First-principles data

We ran r2SCAN-L on Zr6PdSb (Pm-3) (on the lattice of Ti6PdSb) (remark: doubtful) and found that its density of states within about 0.2 eV of the Fermi level is 0.542 states/eV per atom.
When GaPdRuZr (I-4m2) is calculated with HSE, the calculated band gap is 0.00 eV.
In the lab, Lu2O2Se (P-3m1) shows a = 3.741 Å (single crystal, 100 K, single-crystal X-ray diffraction). When Lu2O2Se (P-3m1) is calculated with r²SCAN, the lattice constant a is 3.742 Å, the lattice constant c is 6.681 Å, the density is 9.448 g/cm³ and the mean distance to the nearest neighbour is 2.366 Å.
When TiAg2 (Cmmm) is calculated with rVV10 (remark: doubtful: it includes the strain energy of another functional's geometry), the formation energy is 0.18 eV per atom.